Simulation summary

Calculations on B19 IrW (uniaxial [001] strain of +2.4%) with DFT-PBEsol (remark: doubtful) yield an average electron speed at the Fermi level of 5.229 10⁵ m/s.
Calculations on D022 trinickel aluminide with DFT-HSE06 yield an average electron speed at the Fermi level of 4.494 10⁵ m/s, a polycrystalline shear modulus in the Voigt-Reuss-Hill approximation of 67.96 GPa, a VRH Young's modulus of 182.5 GPa, a second-order elastic constant C11 of 276.8 GPa, a second-order elastic constant C12 of 117.8 GPa and a second-order elastic constant C13 of 183.9 GPa. When Ni3Al (L1_2, Pm-3m) is measured, the shear modulus is 77.3 GPa. When Ni3Al (cubic L12, Pm-3m) is measured, the Young's modulus is 203.1 GPa (ceramic, 300 K).
Calculations on Cu₃Pt (space group Pm3̄m, cubic) (uniaxial [110] strain of +1.5%) with r2SCAN+SOC (remark: doubtful) yield an average electron speed at the Fermi level of 5.178 10⁵ m/s.
Calculations on hcp cobalt (space group P6₃/mmc, hexagonal) (uniaxial [11̄00] strain of -0.8%) with DFT-PBEsol (remark: doubtful) yield an average electron speed at the Fermi level of 3.458 10⁵ m/s.
With DFT-HSE06, we obtain for Cu2AgSb (space group P4/mmm) (remark: doubtful) an average electron speed at the Fermi level of 11.52 10⁵ m/s.
Calculations on rock-salt lanthanum monosulfide with DFT-r2SCAN (remark: doubtful) yield an average electron speed at the Fermi level of 7.121 10⁵ m/s.
Calculations on Li₃Mg (space group Pm3̄m, cubic) (in the unit cell of MgGa₃) with DFT-PBEsol (remark: doubtful) yield an average electron speed at the Fermi level of 7.593 10⁵ m/s.
With SCAN, we obtain for CuSi (space group P6₃/mmc, hexagonal) an average electron speed at the Fermi level of 8.251 10⁵ m/s.
With DFT (LDA), we obtain for L12 Pd₃V (remark: doubtful) an average electron speed at the Fermi level of 2.017 10⁵ m/s.
With N12-SX, we obtain for PtNi₂Ti (space group P4/mmm, tetragonal) an average electron speed at the Fermi level of 4.464 10⁵ m/s.
With DFT-HSE06, we obtain for bismuth phosphide (space group C2/m, monoclinic) (0.5 GPa) (remark: doubtful) an average electron speed at the Fermi level of 14.28 10⁵ m/s.
Calculations on NiAs-type scandium monotelluride (+2.25% shear deformation between [11̄00] and [112̄0]) with MS0 (remark: doubtful) yield an average electron speed at the Fermi level of 3.255 10⁵ m/s.
Calculations on copper(I) selenide (space group P3̄m1, trigonal) with optPBE-vdW (remark: doubtful) yield an average electron speed at the Fermi level of 4.580 10⁵ m/s.
With DFT-r2SCAN, we obtain for SnHf₂ (space group I4/mmm, tetragonal) an average electron speed at the Fermi level of 3.540 10⁵ m/s.
With DFT-HSE06, we obtain for TiSi (space group P4/mmm) (on the lattice of TiAl) an average electron speed at the Fermi level of 5.378 10⁵ m/s, a second-order elastic constant C11 of 211.5 GPa, a second-order elastic constant C12 of 2.42 GPa, a second-order elastic constant C13 of 47.26 GPa, a second-order elastic constant C33 of 174.3 GPa and a second-order elastic constant C44 of 33.93 GPa.
Calculations on alpha-tantalum hemicarbide (space group P3̄m1, trigonal) (-4.5% biaxial strain parallel to (101̄0), zero out-of-plane strain) with DFT-PBEsol (remark: doubtful) yield an average electron speed at the Fermi level of 3.971 10⁵ m/s.
With rev-vdW-DF2, we obtain for indium arsenide (space group P6̄m2, hexagonal) (remark: doubtful) an average electron speed at the Fermi level of 9.022 10⁵ m/s.
With DFT-r2SCAN, we obtain for indium bismuthide (space group P6̄m2, hexagonal) an average electron speed at the Fermi level of 9.936 10⁵ m/s.
With DFT-HSE06, we obtain for RuNb (space group P4/nmm, tetragonal) (remark: doubtful) an average electron speed at the Fermi level of 5.387 10⁵ m/s.
With DFT (LDA), we obtain for Si₂BGe (space group C2/m, monoclinic) an average electron speed at the Fermi level of 8.425 10⁵ m/s.
With HSE06+D3(BJ), we obtain for 1T-silicon ditelluride (uniaxial ε_[11̄00] = +2.4%, ε⊥ = 0) an average electron speed at the Fermi level of 4.968 10⁵ m/s, an E_strained − E_unstrained of 3.929 meV atom⁻¹ and a uniaxial stress σ (positive in tension) of 2.143 GPa.
Calculations on CrHf2Pd (space group Fm-3m) with vdW-DF-C09 (remark: doubtful) yield an average electron speed at the Fermi level of 2.427 10⁵ m/s.
With MS0, we obtain for chromium(II) selenide (space group P6₃/mmc, hexagonal) (remark: doubtful) an average electron speed at the Fermi level of 3.488 10⁵ m/s.
Calculations on L10 RhTi (uniaxial [001] strain of +3%) with DFT (LDA) yield an average electron speed at the Fermi level of 3.718 10⁵ m/s, an E_strained − E_unstrained of 6.197 meV atom⁻¹ and a uniaxial stress σ (positive in tension) of 4.679 GPa.